Calculated properties

trigonal ScCuS2 (space group P3m1), (11-20) slab, slab thickness = 3.7 Å; PBEsol; calculated minimum direct band gap 1.718 eV [lab value: bulk ScCuS2 (P3m1): smallest direct gap = 2.3 eV (optical absorption)]
rhombohedral In2S3 (space group R-3c), (0001) slab, slab thickness = 11.7 Å; rSCAN; calculated minimum direct band gap 1.226 eV [lab value: bulk In2S3 (β, I41/amd): smallest direct gap = 2.0 eV (300 K, optical)]
tetragonal Ba3Ge2 (space group P43212); r2SCAN; calculated minimum direct band gap 0.684 eV
hexagonal BP (space group P63/mmc), sheet, 5-layer slab; HSE06; calculated minimum direct band gap 0.375 eV [lab value: BP (F-43m): smallest direct gap = 4.25 eV (film, photo- and electroreflectance)]
orthorhombic Ta2O5 (space group Cmmm), (010) slab, slab thickness = 6.5 Å; LDA; calculated minimum direct band gap 2.913 eV [lab value: bulk Ta2O5 (Amm2): band gap = 4.0 eV (powder, diffuse reflectance)]
monoclinic In2O3 (space group C2/m), (100) slab, slab thickness = 19.3 Å; PBE0+D3(BJ); calculated minimum direct band gap 2.990 eV [lab value: bulk In2O3 (Ia-3): band gap = 2.89 eV]
greenockite (CdS), (11-20) slab, slab thickness = 10.5 Å; RPBE; calculated minimum direct band gap 1.827 eV [lab value: bulk CdS (P63mc): band gap = 2.4 eV (bulk)]
WSeTe (space group P63mc), sheet, 2 layers; HSEsol; calculated minimum direct band gap 1.439 eV
CdI2-type HfSe2, sheet, number of layers: 1; LDA; calculated minimum direct band gap 1.354 eV [lab value: bulk HfSe2 (1T, P-3m1): smallest direct gap = 2.02 eV (reflectivity)]
tetragonal SiS2 (space group I-42d), (110) slab, slab thickness = 8.0 Å; HSE06@PBE; calculated minimum direct band gap 3.482 eV
orthorhombic CdHgZnTe3 (space group Imm2), (010) slab, slab thickness = 4.6 Å; HSE06@PBE; calculated minimum direct band gap 2.264 eV
alpha-AgGaO2 (space group R-3m), (11-20) slab, slab thickness = 4.5 Å; HSE06@PBE; calculated minimum direct band gap 2.107 eV [lab value: bulk AgGaO2 (Pna21): band gap = 2.2 eV (powder)]
orthorhombic SnSSe (space group Pmn21); HSE06; calculated minimum direct band gap 1.400 eV
α-NaFeO2-type SrHfN2, (11-20) slab, slab thickness = 4.9 Å; HSE06@PBE; calculated minimum direct band gap 1.170 eV
orthorhombic Al3P2As (space group Imm2), (010) slab, slab thickness = 17.6 Å; PBE+D3; calculated minimum direct band gap 1.568 eV
rhombohedral SnSb2Te4 (space group R-3m); HSE06; calculated minimum direct band gap 0.287 eV
monoclinic NbVO5 (space group Cm); HSE06; calculated minimum direct band gap 3.459 eV
Hg2MgSeTe2 (space group I-4m2), (100) surface, 4.6 Å film; HSE06; calculated minimum direct band gap 1.970 eV
InAlP2, (11-20) film, about 8 Å thick ({110} on the underlying cubic axes); WC; calculated minimum direct band gap 1.721 eV
orthorhombic BaCl2 (space group Pnma); PBE0@PBE; calculated minimum direct band gap 7.140 eV
rock-salt BaS (space group Fm-3m); LDA; calculated minimum direct band gap 1.943 eV [lab value: smallest direct gap = 3.94 eV (NaCl type, single crystal, 2 K, direct gap at X point)]
WZ AlAs; PBE0@PBE; calculated minimum direct band gap 3.133 eV [lab value: AlAs (phase not stated): smallest direct gap = 3.05 eV (4 K)]
trigonal HgSiN2 (space group P3m1), (11-20) slab, slab thickness = 7.8 Å; r2SCAN (remark: doubtful: the cells may differ in a second way, such as a distortion that only some of them made, so their differences needn't come from the stated change); calculated minimum direct band gap 0.814 eV
rhombohedral Bi2Se3 (space group R-3m), sheet, number of layers: 1; optB88-vdW; calculated minimum direct band gap 1.322 eV [lab value: Bi2Se3 (tetradymite-type, 6 quintuple layers, R-3m): optical gap = 0.5 eV (few layers, film, 6 layers, optical absorption)]
rhombohedral InGaAl2P4 (space group R3m), (11-20) slab, slab thickness = 7.9 Å; PBE; calculated minimum direct band gap 1.655 eV
monoclinic ScYO3 (space group C2/m), (100) slab, slab thickness = 17.5 Å; RPBE; calculated minimum direct band gap 3.854 eV
chalcopyrite BeSiAs2 (space group I-42d); WC; calculated minimum direct band gap 0.930 eV
rhombohedral Sb2Se2Te (space group R3m); PBE0@PBE (remark: doubtful: the step to a band edge, which was taken from another method's bands, may not hold here); calculated minimum direct band gap 0.614 eV
chalcopyrite AgGaTe2, (110) slab, slab thickness = 11.1 Å; HSE06; calculated minimum direct band gap 2.028 eV [lab value: bulk AgGaTe2 (chalcopyrite, I-42d): band gap = 1.35 eV]
rhombohedral TiSiC2 (space group R3m); LDA; calculated minimum direct band gap 1.319 eV
trigonal MgGeN2 (space group P3m1), (11-20) slab, slab thickness = 9.6 Å; HSE06; calculated minimum direct band gap 1.971 eV [lab value: MgGeN2 (Pna21): band gap = 4.28 eV (film, optical transmittance)]
trigonal SnO2 (space group P3121), (0001) slab, slab thickness = 10.4 Å; HSE06; calculated minimum direct band gap 3.318 eV [lab value: bulk SnO2 (rutile, P42/mnm): band gap = 3.7 eV (0 K)]